DFT results

[PBE+D3] In4P3As (space group P3m1): computed smallest direct gap = 0.360 eV
[PET-OMAD-S (machine-learned potential)] SrCu2TiSe4 (space group Ama2): lowest optical phonon at the zone centre (negative if imaginary) = 37.80 cm⁻¹
[PBEsol] Al₃CuNi (space group P3m1), +3.6% shear strain between [1-100] and [0001]: density of states within about 0.2 eV of the Fermi level = 0.201 states/eV per atom, energy relative to the unstrained cell = 4.807 meV/atom, shear stress = 3.077 GPa
[MACE-MPA-0+D3(BJ) (machine-learned potential)] Zn₃CaO₄ (space group Amm2): transverse speed of sound in a polycrystal = 2.210 km/s, elastic Debye temperature = 313.9 K
[PBE+D3(BJ)] Li₂PNbS₆ (space group R3), -1% uniaxial strain along [1-100]: volume = 19 Å³ per atom
[SevenNet-l3i5 (machine-learned potential)] PtCo₂Fe (space group Cm): shear modulus (Hill average) = 61.57 GPa, Young's modulus (Hill average) = 167.0 GPa
[PBEsol] ordered Hf₀.₂₅Ti₀.₇₅Si (space group Pmmm), -1% uniaxial strain along [010]: lattice constant a = 3.695 Å, lattice constant b = 4.192 Å, lattice constant c = 7.638 Å, density = 6.098 g/cm³, mean distance to the nearest neighbour = 2.638 Å, shortest distance from Si to its first shell of neighbours = 2.611 Å
[PET-OMAD-S+D3(BJ) (machine-learned potential)] Nb₂O₅ (space group P2₁/m): volume = 12 Å³ per atom [experimental value: Nb2O5 (C2/c): volume = 11.91 Å³/atom (diffraction)]
[PBEsol] YSc2AlN4 (space group C2), +1.5% biaxial strain in the (100) plane: longest distance from Sc to its first shell of neighbours = 2.358 Å, strain normal to the (100) plane = -0.706 %
[PBEsol] orthorhombic InLiSe₂, -1% biaxial strain in the (010) plane: lattice constant a = 7.151 Å, lattice constant b = 8.516 Å, lattice constant c = 6.749 Å, density = 4.521 g/cm³, mean distance to the nearest neighbour = 2.531 Å, shortest distance from In to its first shell of neighbours = 2.582 Å [experimental value: InLiSe2 (Pna21): a = 7.195 Å (powder X-ray diffraction, on the paper's own axes); unstrained InLiSe2 (orthorhombic, Pna21): density = 4.47 g/cm³]
[PBE] MnNbB (space group Fmmm) (remark: doubtful: it includes the strain energy of another functional's geometry): formation energy = -0.2 eV per atom
[PBE] MgO, +3% biaxial strain in the (111) plane: energy relative to the unstrained cell = 19.46 meV/atom, mean in-plane stress, positive in tension = 9.978 GPa
[EAM (force field)] Pt₄CoFe₃ (space group C2/m), +1% uniaxial strain along [001], other dimensions held: energy relative to the unstrained cell = 1.247 meV/atom, uniaxial stress, positive in tension = 3.091 GPa
[PW91] PdCo₃ (space group P6̄m2): net magnetic moment = 1.4 μB per atom
[r2SCAN] MgCuO2 (space group Amm2) (remark: doubtful: it includes the strain energy of another functional's geometry): formation energy = -1.8 eV per atom
[PBEsol] Co₃ZrB₂ (space group P6/mmm), +1% uniaxial strain along [11-20]: volume = 10 Å³ per atom [experimental value: unstrained Co3ZrB2 (P6/mmm): volume = 10.39 Å³/atom (diffraction)]